compound, space group, functional, result, expt.
orthorhombic TlAuS, Pnma, r2SCAN+rVV10, incompressibility 44 GPa, -
hexagonal Rb2Nb3Tc3Te6, P-6, HSE06, calculated bandgap 1.06 eV, -
ZrBr, P3m1, r2SCAN+rVV10, mean atomic volume 24.6 Å^3/atom, ZrBr (R-3m): volume = 24.86 Å³/atom (diffraction)
trigonal TlAu3Se2, P-3m1, vdW-DF-cx, mass per unit volume 10.33 g/cm³; decomposition energy (negative if stable) 92 meV/atom, -
monoclinic Cs5Na4Ce3F18, P21, r2SCAN+U, mean atomic volume 19.3 Å^3/atom, -
monoclinic Cr2NbO6, P21, r2SCAN+U, mass per unit volume 5.20 g/cm³, -
rhombohedral LuBi(BO3)2, R-3, DD-r2SCANH with spin-orbit coupling, calculated bandgap 5.40 eV, -
orthorhombic Th2CBiN, Cmme, r²SCAN, mean atomic volume 23.9 Å^3/atom, -